First-principles data

[PBEsol+D3] anticotunnite lithium sulphide: volume = 13.7 Å3/atom; vs expt.: Li2S (Fm-3m): volume = 15.62 Å³/atom (diffraction)
[MACE-MPA-0 (machine-learned potential)] antifluorite potassium hexachlorostannate(IV): volume = 29.5 Å3/atom; vs expt.: volume = 27.64 Å³/atom (diffraction)
[AM05] tetragonal Ni5AuIn2 [#139]: volume = 13.4 Å3/atom
[DFT-r2SCAN] orthorhombic Cu3InSe6 [#65]: volume = 21.6 Å3/atom
[MACE-MPA-0+D3(BJ) (machine-learned potential)] HfTi2SnS8 [P3m1], at 2 GPa: volume = 19.6 Å3/atom
[r²SCAN+rVV10] trigonal Ge8SiC7 [#156], at 1 GPa: volume = 13.4 Å3/atom
[PET-OMat-S (machine-learned potential)] hexagonal Ti4GaSiC2 [#187]: volume = 13.4 Å3/atom
[MACE-MPA-0 (machine-learned potential)] Ag2CoAl3 [P4/mmm]: volume = 14.7 Å3/atom
[DFT-HSE06] trigonal NbWMn4 [#164], +1% biaxial strain in the (0001) plane: volume = 12.4 Å3/atom
[SevenNet-l3i5 (machine-learned potential)] tetragonal CrIr4 [#87]: volume = 14.0 Å3/atom
[MACE-MPA-0 (machine-learned potential)] orthorhombic Ba2HgAsBi [#36]: volume = 37.2 Å3/atom
[r²SCAN+D4] triclinic C17H15NO4 [#1], at 1.5 GPa: volume = 8.5 Å3/atom; vs expt.: C17H15NO4 (P1) at ambient pressure: volume = 10.02 Å³/atom (293 K, diffraction)
[MEAM (force field)] Co5Cu [P2/m]: volume = 11.3 Å3/atom
[r²SCAN+rVV10] hexagonal Ga2AlN2P [#186], -1.5% uniaxial strain along [1-100]: volume = 13.8 Å3/atom
[DFT-HSE06] YCu2Sn2 [P4/nmm], +1% biaxial strain in the (001) plane: volume = 20.7 Å3/atom
[MS1] La6MoO12 [R-3]: volume = 16.0 Å3/atom
[PET-OMat-S (machine-learned potential)] InGa2Sc3N6 [Amm2]: volume = 13.2 Å3/atom
[DFT (LDA)] rhombohedral PbBi2S4 [#166]: volume = 24.8 Å3/atom; vs expt.: PbBi2S4 (Pnma): volume = 25.03 Å³/atom (diffraction)
[DFT-PBEsol] monoclinic Ti3MoSi4 [#6], -1.5% biaxial strain in the (001) plane: volume = 14.1 Å3/atom
[DFT-PBEsol] B8P6SbAs [Amm2], -1.2% uniaxial strain along [001]: volume = 12.4 Å3/atom
[SG4] tetragonal Mg4CdS4Te [#87]: volume = 19.4 Å3/atom
[DFT-HSE06] cubic lead metasilicate (PbSiO3) [#221]: volume = 10.1 Å3/atom; vs expt.: PbSiO3 (P2/c): volume = 14.93 Å³/atom (diffraction)
[PET-OMAD-S (machine-learned potential)] Hf2ZrScNb4 [Cmm2], Cmm2 order with 0% unlike pairs: volume = 19.6 Å3/atom
[DFT-PBEsol] rhombohedral Mg2ZrPbO6 [#146], +2% biaxial strain in the (0001) plane: volume = 12.0 Å3/atom